When cubic BiBr6Fr2Li (space group Fm-3m) is calculated with r²SCAN+rVV10, the phonon cutoff frequency is 243 1/cm, the zone-center wavenumber νLO of the highest longitudinal mode is 236 1/cm, the DOS-weighted average phonon frequency ωav is 84 1/cm, the Debye temp. (from avg. phonon frequency) is 162 K, the maximum phonon gap width Δω_max is 37 1/cm and the zero-point vibrational energy (ZPVE) is 15.7 meV/atom.

We ran r2SCAN on rhombohedral Ba3IrMgO6 (space group R-3c) (remark: may be too low, without LO-TO splitting) and found that its phonon cutoff frequency is 624 1/cm.

When rhombohedral B6C (space group R-3m) is calculated with r2SCAN (remark: may be too low, without LO-TO splitting), the phonon cutoff frequency is 1220 1/cm.

We ran r²SCAN+rVV10 on monoclinic Cu2HgSe2SiTe2 (space group C2) (remark: may be too low, without LO-TO splitting) and found that its phonon cutoff frequency is 399 1/cm.

We ran r2SCAN on rhombohedral RbNbF6 (rubidium hexafluoroniobate) (space group R-3) and found that its phonon cutoff frequency is 690 1/cm, its zone-center wavenumber νLO of the highest longitudinal mode is 690 1/cm, its DOS-weighted average phonon frequency ωav is 258 1/cm, its Debye temp. (from avg. phonon frequency) is 494 K, its maximum phonon gap width Δω_max is 273 1/cm and its zero-point vibrational energy (ZPVE) is 47.9 meV/atom.

We ran r2SCAN on rhombohedral F6GaRh (space group R-3) and found that its phonon cutoff frequency is 653 1/cm, its zone-center wavenumber νLO of the highest longitudinal mode is 650 1/cm, its DOS-weighted average phonon frequency ωav is 325 1/cm, its Debye temp. (from avg. phonon frequency) is 623 K, its maximum phonon gap width Δω_max is 68 1/cm and its zero-point vibrational energy (ZPVE) is 60.4 meV/atom.

We ran r2SCAN on orthorhombic CuO4PdZn (space group Imma) and found that its phonon cutoff frequency is 662 1/cm, its zone-center wavenumber νLO of the highest longitudinal mode is 638 1/cm, its DOS-weighted average phonon frequency ωav is 361 1/cm, its Debye temp. (from avg. phonon frequency) is 693 K, its maximum phonon gap width Δω_max is 0 1/cm and its zero-point vibrational energy (ZPVE) is 67.2 meV/atom.

When La3MoO7 (space group P212121) is calculated with r²SCAN+U, the phonon cutoff frequency is 782 1/cm, the zone-center wavenumber νLO of the highest longitudinal mode is 782 1/cm, the DOS-weighted average phonon frequency ωav is 298 1/cm, the Debye temp. (from avg. phonon frequency) is 571 K, the maximum phonon gap width Δω_max is 18 1/cm and the zero-point vibrational energy (ZPVE) is 55.3 meV/atom.

We ran r²SCAN+rVV10 on plumboselite (O5Pb3Se) and found that its phonon cutoff frequency is 795 1/cm, its zone-center wavenumber νLO of the highest longitudinal mode is 795 1/cm, its DOS-weighted average phonon frequency ωav is 268 1/cm, its Debye temp. (from avg. phonon frequency) is 514 K, its maximum phonon gap width Δω_max is 135 1/cm and its zero-point vibrational energy (ZPVE) is 49.8 meV/atom.

We ran r2SCAN on Rb2Cu2TiS4 (space group P42/mcm) and found that its phonon cutoff frequency is 460 1/cm, its zone-center wavenumber νLO of the highest longitudinal mode is 460 1/cm, its DOS-weighted average phonon frequency ωav is 184 1/cm, its Debye temp. (from avg. phonon frequency) is 352 K, its maximum phonon gap width Δω_max is 101 1/cm and its zero-point vibrational energy (ZPVE) is 34.1 meV/atom.

When hexagonal CeInPt (space group P-62m) is calculated with r2SCAN, the phonon cutoff frequency is 169 1/cm, the DOS-weighted average phonon frequency ωav is 98 1/cm, the Debye temp. (from avg. phonon frequency) is 188 K, the maximum phonon gap width Δω_max is 0 1/cm, the zero-point vibrational energy (ZPVE) is 18.3 meV/atom and the constant-volume specific heat (Cv, 298 K) is 0.163 J/g·K.

We ran r2SCAN on orthorhombic Cs2Li14O14Pb3 (space group Immm) and found that its phonon cutoff frequency is 693 1/cm, its zone-center wavenumber νLO of the highest longitudinal mode is 679 1/cm, its DOS-weighted average phonon frequency ωav is 356 1/cm, its Debye temp. (from avg. phonon frequency) is 683 K, its maximum phonon gap width Δω_max is 0 1/cm and its zero-point vibrational energy (ZPVE) is 66.2 meV/atom.

When spinel zinc ferrite is calculated with r²SCAN+U, the phonon cutoff frequency is 663 1/cm, the DOS-weighted average phonon frequency ωav is 350 1/cm, the Debye temp. (from avg. phonon frequency) is 672 K, the maximum phonon gap width Δω_max is 0 1/cm, the zero-point vibrational energy (ZPVE) is 65.1 meV/atom and the constant-volume specific heat (Cv, 298 K) is 0.562 J/g·K. In the lab, it shows a Debye temperature of 518.8 K (single crystal, from elastic constants, from ultrasonic elastic constants of Watanabe et al.).

We ran r2SCAN on rhombohedral CdMgO2 (space group R-3m) and found that its phonon cutoff frequency is 599 1/cm, its zone-center wavenumber νLO of the highest longitudinal mode is 599 1/cm, its DOS-weighted average phonon frequency ωav is 300 1/cm, its Debye temp. (from avg. phonon frequency) is 575 K, its maximum phonon gap width Δω_max is 0 1/cm and its zero-point vibrational energy (ZPVE) is 55.8 meV/atom.

We ran r2SCAN on tetragonal CaCuN (space group P42/mmc) and found that its phonon cutoff frequency is 804 1/cm, its zone-center wavenumber νLO of the highest longitudinal mode is 784 1/cm, its DOS-weighted average phonon frequency ωav is 273 1/cm, its Debye temp. (from avg. phonon frequency) is 523 K, its maximum phonon gap width Δω_max is 324 1/cm and its zero-point vibrational energy (ZPVE) is 50.7 meV/atom.

We ran r2SCAN on La3AsO3 (space group C2/m) and found that its phonon cutoff frequency is 549 1/cm, its zone-center wavenumber νLO of the highest longitudinal mode is 547 1/cm, its DOS-weighted average phonon frequency ωav is 214 1/cm, its Debye temp. (from avg. phonon frequency) is 410 K, its maximum phonon gap width Δω_max is 0 1/cm and its zero-point vibrational energy (ZPVE) is 39.7 meV/atom.

We ran r²SCAN+rVV10 on C6H4HgN4S2 (space group C2/c) and found that its phonon cutoff frequency is 3181 1/cm, its DOS-weighted average phonon frequency ωav is 854 1/cm, its Debye temp. (from avg. phonon frequency) is 1638 K, its maximum phonon gap width Δω_max is 1017 1/cm, its zero-point vibrational energy (ZPVE) is 158.8 meV/atom and its constant-volume specific heat (Cv, 298 K) is 0.553 J/g·K.

We ran r²SCAN+U on trigonal CaF6MgNi (space group P-31c) and found that its phonon cutoff frequency is 553 1/cm, its zone-center wavenumber νLO of the highest longitudinal mode is 553 1/cm, its DOS-weighted average phonon frequency ωav is 288 1/cm, its Debye temp. (from avg. phonon frequency) is 553 K, its maximum phonon gap width Δω_max is 0 1/cm and its zero-point vibrational energy (ZPVE) is 53.6 meV/atom.

When perovskite lanthanum lutetium oxide is calculated with r2SCAN, the phonon cutoff frequency is 633 1/cm, the DOS-weighted average phonon frequency ωav is 274 1/cm, the Debye temp. (from avg. phonon frequency) is 526 K, the maximum phonon gap width Δω_max is 54 1/cm, the zero-point vibrational energy (ZPVE) is 51.0 meV/atom and the constant-volume specific heat (Cv, 298 K) is 0.290 J/g·K.

When rhombohedral Mg2S8VY3 (space group R-3m) is calculated with r2SCAN, the phonon cutoff frequency is 390 1/cm, the zone-center wavenumber νLO of the highest longitudinal mode is 389 1/cm, the DOS-weighted average phonon frequency ωav is 212 1/cm, the Debye temp. (from avg. phonon frequency) is 406 K, the maximum phonon gap width Δω_max is 0 1/cm and the zero-point vibrational energy (ZPVE) is 39.4 meV/atom.

When trigonal Ba3Fe2O9Sn (space group P-3m1) is calculated with r²SCAN+U (remark: may be too low, without LO-TO splitting), the phonon cutoff frequency is 680 1/cm.

We ran r2SCAN on trigonal IrO6PdSr (space group P-31c) and found that its phonon cutoff frequency is 699 1/cm, its DOS-weighted average phonon frequency ωav is 365 1/cm, its Debye temp. (from avg. phonon frequency) is 701 K, its maximum phonon gap width Δω_max is 148 1/cm, its zero-point vibrational energy (ZPVE) is 67.9 meV/atom and its constant-volume specific heat (Cv, 298 K) is 0.350 J/g·K.

We ran r2SCAN on CaAuIn2 (space group Cmcm) and found that its phonon cutoff frequency is 184 1/cm, its DOS-weighted average phonon frequency ωav is 109 1/cm, its Debye temp. (from avg. phonon frequency) is 209 K, its maximum phonon gap width Δω_max is 0 1/cm, its zero-point vibrational energy (ZPVE) is 20.3 meV/atom and its constant-volume specific heat (Cv, 298 K) is 0.208 J/g·K.

When orthorhombic Ce2MnN3 (space group Immm) is calculated with r2SCAN, the phonon cutoff frequency is 793 1/cm, the DOS-weighted average phonon frequency ωav is 296 1/cm, the Debye temp. (from avg. phonon frequency) is 568 K, the maximum phonon gap width Δω_max is 155 1/cm, the zero-point vibrational energy (ZPVE) is 55.1 meV/atom and the constant-volume specific heat (Cv, 298 K) is 0.328 J/g·K.